Calculated properties

Formula, Space group, System, experiment, Method, Remark, Result
NbIO₄F₂, P1, -, -, rVV10, doubtful: the cell and its end members may not have kept one structure, enthalpy of mixing ΔH_mix from the Cc end members IO₂F and NbO₂F -4.509 meV/atom
BeZn₄Se₂Te₃, Cm, -, -, evGW0@r2SCAN, -, calculated VBM–CBM gap 2.61 eV
Cs₃RbNa₂Sb₂, P3m1, -, -, PET-OMAD-S (machine-learned potential), -, G_Hill 7.26 GPa; VRH Young's modulus 18.13 GPa; c11 24.18 GPa; c12 8.41 GPa; c13 6.96 GPa; c33 17.00 GPa
Sr₃La₃P₃TeSe₂, Cm, -, -, MS0, -, directional harmonic mean hole mass ⟨1/m_h*⟩⁻¹ 0.741 m_0
Ni₅Ag₃, Cmmm, -, -, WC, -, average DOS within approximately ±0.2 eV of the Fermi level 1.338 states/eV per atom; spin polarization P close to the Fermi level -68.43 %; largest single-site spin moment (m_max) 0.533 μB
LiAlSe₂, P-3m1, -, -, r2SCAN+D3(BJ), -, average volume per atom 18.4 Å^3/atom
Pt3Ni2Au, P4/mmm, -, -, hybrid DFT (HSE06), doubtful, enthalpy of formation -0.24 eV per atom
Ag3AuSe2, R32, +1% uniaxial strain along [11-20], unstrained Ag3AuSe2 (I4132): volume = 20.52 Å³/atom (diffraction), PET-MAD-S 1.6 (machine-learned potential), -, average volume per atom 22.5 Å^3/atom